La4GeP2S (P2/m) by r²SCAN+rVV10 -> mean atoms-in-molecules (AIM) basin volume for La 22.9 Å^3, mean atoms-in-molecules (AIM) basin volume for Ge 35.3 Å^3, mean atoms-in-molecules (AIM) basin volume for P 32.6 Å^3, mean atoms-in-molecules (AIM) basin volume for S 30.5 Å^3
Na<sub>5</sub>Nb<sub>2</sub>F<sub>13</sub> (C2/m) by r²SCAN -> formation energy per atom -3.19 eV atom⁻¹
AgAsS<sub>2</sub>O<sub>8</sub> (R-3) by r²SCAN -> stiffness coefficient c<sub>11</sub> 91.6 GPa, stiffness coefficient c<sub>12</sub> 45.9 GPa, stiffness coefficient c<sub>13</sub> 31.9 GPa, stiffness coefficient c<sub>33</sub> 43.2 GPa, stiffness coefficient c<sub>44</sub> 27.4 GPa, stiffness coefficient c<sub>14</sub> 3.6 GPa
Zr<sub>6</sub>CuSe<sub>2</sub> (P-62m) by r²SCAN -> calculated band gap 0.00 eV
Rb<sub>2</sub>NpO<sub>2</sub>Br<sub>4</sub> (C2/m) by r²SCAN+U -> mean Bader effective charge Q<sub>B</sub> of Rb 0.87 e, mean Bader effective charge Q<sub>B</sub> of Np 2.62 e, mean Bader effective charge Q<sub>B</sub> of O -0.86 e, mean Bader effective charge Q<sub>B</sub> of Br -0.66 e
Ca<sub>5</sub>Ni<sub>3</sub> (I4/mcm) by r²SCAN -> formation energy per atom 0.00 eV atom⁻¹
Mg<sub>3</sub>In<sub>2</sub>S<sub>6</sub> (R3) by r²SCAN with spin–orbit coupling -> valence-band spin splitting 0.00 meV, CB spin splitting 0.00 meV
pyrochlore Ho<sub>2</sub>Ti<sub>2</sub>O<sub>7</sub> by r²SCAN -> Pugh's ratio B/G 1.85, speed of longitudinal sound waves 7.17 km/s, v<sub>t</sub> 4.02 km/s, mean sound velocity v<sub>m</sub> 4.47 km/s, Debye temperature θ<sub>D</sub> 589 K, minimum lattice thermal conductivity κ<sub>min</sub> 1.7 W/(m·K)
KMnNpO<sub>6</sub> (P312) by r²SCAN+U -> mean Bader effective charge Q<sub>B</sub> of K 0.90 e, mean Bader effective charge Q<sub>B</sub> of Mn 1.98 e, mean Bader effective charge Q<sub>B</sub> of Np 2.92 e, mean Bader effective charge Q<sub>B</sub> of O -0.97 e
K<sub>2</sub>NaGaSb<sub>2</sub> (Ibam) by r²SCAN+rVV10 -> cell volume per atom 31.9 Å^3/atom
TlHgIBr<sub>2</sub> (P2<sub>1</sub>/m) by r²SCAN+rVV10 -> cell volume per atom 35.4 Å^3/atom
In<sub>6</sub>Ga<sub>7</sub> (R-3m) by r²SCAN -> formation energy per atom 0.10 eV atom⁻¹
KAgHgSe<sub>2</sub> (C2/m) by HSE -> calculated direct band gap 0.93 eV, calculated E<sub>gap</sub> with SO coupling 0.92 eV, calculated minimum vertical band gap in the presence of SOC 0.92 eV
Y<sub>3</sub>Si<sub>2</sub> (Immm) by r²SCAN -> worst-axis resistivity scaling figure of merit ρ<sub>0</sub> × λ 42.6 ×10⁻¹⁶ Ω m², degree of transport spin polarisation 21 %
KAc2(IO6)(O2) (P2/m) by r²SCAN shifted to the HSE06 gap -> n(0) 1.89, ion-clamped dielectric constant 3.56, optical constant n at 589 nm 1.92, Δn(λ → ∞) 0.016, optical birefringence at 589 nm 0.017, Abbe no. 40
Y2BeAlBO7 (P21, #4) by r²SCAN -> m<sub>e</sub>* 1.00 m_e
BaRuZn<sub>2</sub>Ge (P4/mmm) by r²SCAN -> mean atoms-in-molecules (AIM) basin volume for Ba 27.1 Å^3, mean atoms-in-molecules (AIM) basin volume for Ru 21.7 Å^3, mean atoms-in-molecules (AIM) basin volume for Zn 20.2 Å^3, mean atoms-in-molecules (AIM) basin volume for Ge 24.5 Å^3
YCu<sub>2</sub> (P6/mmm) by r²SCAN -> spectral width of the indefinite-permittivity range 0.00 eV, average interband contribution to Im(ε) in the 800–2500 nm range 44
La<sub>5</sub>ScMg<sub>4</sub> (P4/mmm) by r²SCAN -> cell volume per atom 31.6 Å^3/atom
KAg<sub>2</sub>NpBr<sub>8</sub> (P-1) by r²SCAN+U -> mean Bader effective charge Q<sub>B</sub> of K 0.89 e, mean Bader effective charge Q<sub>B</sub> of Ag 0.58 e, mean Bader effective charge Q<sub>B</sub> of Np 2.17 e, mean Bader effective charge Q<sub>B</sub> of Br -0.53 e
In2Se3 (P-3m1) by r²SCAN+rVV10 -> dE_g/dP -164 meV/GPa, calculated band gap volume deformation potential 4.92 eV, calculated a<sub>V</sub> (lowest direct gap) 0.73 eV, B 29.9 GPa; vs experiment: In2Se3 (beta' (monoclinic, layered), C2/m): bulk modulus = 41.7 GPa (powder, synchrotron XRD in diamond anvil cell)
Y<sub>6</sub>Sb<sub>2</sub>As<sub>3</sub>Te (C2/m) by r²SCAN+rVV10 -> ε′(633 nm) 9.6, Im(ε) at 633 nm 9.1
CoPd4Al5 (P4/mmm) by r²SCAN -> m(Co) 1.01 μ_B
Rh<sub>2</sub>HfSn (I4/mmm) by r²SCAN -> average interband contribution to Im(ε) in the 800–2500 nm range 17